Simulation summary

rigid-ion Morse (force field) gives ordered Sr0.5Ca0.5O (P-6m2, #187) (+2% strain applied along the [1-100] axis) a volume per atom of 15 Å^3/atom.
DFT (r2SCAN) predicts that Al3BiAs2O12 (C2, #5) has a volume per atom of 14 Å^3/atom.
PBE+D3(BJ) gives face-centered cubic gold a volume per atom of 17 Å^3/atom. When Au (Fm-3m) is measured, the volume is 16.96 Å³/atom (diffraction).
rev-vdW-DF2 gives metatelluric acid (P212121, #19) (biaxially strained by -1.5% in the (001) plane) a volume per atom of 11 Å^3/atom.
DFT-PBEsol gives Nb3ZrO8 (I-42m, #121) (biaxially strained by +0.75% in the (110) plane) (remark: doubtful: the cells may differ in a second way, such as a distortion that only some of them made, so their differences needn't come from the stated change) a volume per atom of 11 Å^3/atom.
DFT-PBEsol gives SnSi3C2Ge2 (Cmm2, #35) (at 5 GPa) a volume per atom of 16 Å^3/atom.
DFT-PBE gives ordered Ga0.4Al0.6P (I-4m2, #119) (at 6 GPa) a volume per atom of 20 Å^3/atom.
DFT-PBEsol predicts that Ca2Bi (I4/mmm, #139) has a volume per atom of 32 Å^3/atom. In the lab, it shows a volume of 30.71 Å³/atom (diffraction).
rigid-ion Morse (force field) predicts that Mg2TiGeO6 (R3, #146) has a volume per atom of 10 Å^3/atom.
TPSS predicts that wurtzite indium nitride has a volume per atom of 16 Å^3/atom. When InN (P63mc) is measured, the volume is 15.39 Å³/atom (diffraction).
Stillinger-Weber (force field) predicts that Cd3HgS3Se (P3m1, #156) has a volume per atom of 26 Å^3/atom.
DFT (LDA) predicts that fcc molybdenum has a volume per atom of 15 Å^3/atom. When Mo (Im-3m) is measured, the volume is 15.58 Å³/atom (diffraction).